| Compound | Space group | Case | Method | Remark | Result | observed |
|---|---|---|---|---|---|---|
| cubic AlGa3F12 | Im-3m, no. 229 | - | GGA-PBEsol | - | ΔHf -2.80 eV per atom | - |
| orthorhombic ZrTiGe2(010) slab | Amm2, no. 38 | 3.9 Å film | GGA-PBE | - | average nearest-neighbor distance ⟨dNN⟩ 2.688 Å; film thickness measured between the outermost atomic centers 2.253 Å; minimum atomic pair distance r_min 2.645 Å | - |
| ZrTiSi4 | Amm2 | (010) surface, 7.2 Å film | GGA-PBEsol | - | work function Φ 4.41 eV | - |
| rhombohedral CaRuN2 | R3m, no. 160 | neutral V_N (4-fold site), 28-atom cell | GGA-PBE | - | displacement d_max of the most displaced host atom 0.204 Å | - |
| monoclinic ZrGeSi4N8 | C2/m, no. 12 | neutral V_Zr, 56-atom cell | GGA-PBEsol | doubtful: the moment doesn't fit the electron count, so bands are partly filled on this k-mesh | net magnetic moment of the simulation cell (spin only) 3.334 μ_B; maximum local spin moment 0.327 μ_B | - |
| rhombohedral MgGeSn2O6 | R3, no. 146 | - | r²SCAN | - | conduction-band effective mass 0.75 m_0 | - |
| Sb (antimony) | - | (11-20)-cut slab, about 11 Å thick, with As for the outermost Sb | GGA-PBEsol | - | IP 4.85 eV | - |
| hexagonal gallium telluride | - | two-dimensional structure, 3 layers | r²SCAN+rVV10 | - | computed minimum direct band gap 1.451 eV | GaTe (P63/mmc): smallest direct gap = 1.45 eV (film, optical transmission) |
| defect chalcopyrite zinc aluminum selenide | - | neutral V_Al (site 1 of 2), 35-atom cell | GGA-PBE | - | net magnetic moment of the simulation cell (spin only) 3 μ_B; maximum local spin moment 0.343 μ_B | - |
| beta-Si3N4 | P63/m | - | GFN1-xTB (tight binding) | - | computed largest Eg near the Fermi energy 4.868 eV; computed energy separation between the highest filled and lowest empty states 4.868 eV | Si3N4 (amorphous): band gap = 5.0 eV (stoichiometric) |
| rock-salt indium nitride(110) slab | - | 8.2 Å film | GGA-PBEsol | - | N(E) within ~0.2 eV of EF 0.245 states/eV per atom | - |
| GaAl3B2N6 | Cm | - | GGA-PBEsol | - | harmonic mean of the directional hole effective masses 0.760 m_0 | - |